Calculated properties

Q: What does PET-OMat-S (machine-learned potential) give for the Zr-Ni-Cu-Al compound ZrNiCuAl in P-6m2?
A: The bulk elastic modulus is 128 GPa.

Q: What does hybrid DFT (HSE06) give for ordered In0.5Ga0.125Al0.375Sb in I-4m2?
A: The calculated direct band gap is 0.802 eV and the directionally averaged hole effective mass (harmonic mean) is 0.116 m0.

Q: What does DFT (r2SCAN) give for the magnesium strontium sulfide Mg2SrS3 in P-3m1?
A: The elastic stiffness coefficient c13 is 39.48 GPa, the elastic stiffness coefficient c33 is 134.4 GPa, the elastic stiffness coefficient c44 is 45.95 GPa, the ν_H is 0.244, the polycrystalline P-wave velocity is 6.327 km s⁻¹ and the transverse sound velocity v_t of the polycrystalline aggregate is 3.680 km s⁻¹.

Experimentally, NbNi3 (Pmmn) has a formation enthalpy of -127.2 kJ/mol, or -0.3296 eV/atom (powder, calorimetry).
Task: estimate the DFT (PBEsol) result for the Nb-Ni compound NbNi3 in Pm-3n.
Answer: E_f -0.2 eV/atom

Task: estimate the hybrid DFT (HSE06) result for CdGaSbS in R3m (biaxially strained by -2.4% in the (11-20) plane).
Answer: calculated band-gap energy 0.9 eV

Task: estimate the r²SCAN+rVV10 result for PbAl2Si2O8 in P-3 (remark: doubtful).
Answer: directionally averaged hole effective mass (harmonic mean) 3.952 m0

Q: What does DFT (PBEsol) give for GaAl3N3As in Amm2 (at the lattice parameters of GaAl3N3P)?
A: The electronic density of states near the Fermi level (within about 0.2 eV) is 0.092 states/eV per atom.

Task: estimate the DFT (r2SCAN) result for ordered LiGeAs0.25P0.75 in R3m.
Answer: electron effective mass m* 0.30 m0